Calculated properties

[revTPSS] B₂AsSb (P-4m2, #115): calculated minimum vertical band gap = 0.729 eV
[mBJ] SnTe₂O₆ (Pa-3, #205): calculated minimum vertical band gap = 5.000 eV
[HSE06@PBE] Al2InGaO6 (R3), +1.6% uniaxial strain along [11-20], other dimensions held: calculated minimum vertical band gap = 4.651 eV
[DFT (LDA)] Li₆NBr₃ (I4/m, #87), I4/m symmetry prior to optimization: calculated minimum vertical band gap = 2.548 eV
[GLLB-SC] AsNbO₄ (Pna2₁, #33), uniaxial [001] strain of +2.4%, laterally clamped: calculated minimum vertical band gap = 4.831 eV
[GW (G0W0@PBE)] MgO (Fm-3m): calculated minimum vertical band gap = 7.174 eV; vs expt.: band gap 7.7 eV (approximate)
[DFT-HSE06] P₂Se₅ (phosphorus pentaselenide) (Fdd2, #43), biaxial ε∥ = -1.2%, (100) plane: calculated minimum vertical band gap = 1.271 eV
[GLLB-SC] GaAl2N2P (P21), +1% uniaxial strain along [100]: calculated minimum vertical band gap = 4.170 eV
[DFT-PBEsol] cubic aluminum nitride (F-43m, #216): calculated minimum vertical band gap = 4.069 eV; vs expt.: AlN (F-43m): smallest direct gap 5.93 eV (film, spectroscopic ellipsometry)
[mBJ] Cu₂InGaO₄ (C2/m, #12), at 5 GPa: calculated minimum vertical band gap = 1.204 eV
[HSE06@PBE] 1T-SnSSe: calculated minimum vertical band gap = 1.976 eV
[rev-vdW-DF2] hexagonal boron nitride, +2% [0001] uniaxial strain: calculated minimum vertical band gap = 3.616 eV; vs expt.: BN (hexagonal layered, P63/mmc): smallest direct gap 6.36 eV (film, 300 K, photocurrent excitation spectroscopy)
[GW (G0W0@PBE)] ScNbO₄ (scandium niobate) (P-4m2, #115), cell parameters taken from AlNbO₄: calculated minimum vertical band gap = 3.401 eV; vs expt.: unstrained ScNbO4 (monoclinic wolframite-type, P2/c): band gap 4.8 eV (powder, UV-vis diffuse reflectance)
[GFN1-xTB (tight binding)] 3C-silicon carbide: calculated minimum vertical band gap = 3.830 eV; vs expt.: smallest direct gap 5.8 eV (3C, X5v-X1c critical point transition, assigned with band calculation, reflectivity)
[DFT (LDA)] Sr₆SiGeO₂ (Imm2, #44): calculated minimum vertical band gap = 0.162 eV
[PBE0] InGa3Se2S2 (P3m1): calculated minimum vertical band gap = 2.503 eV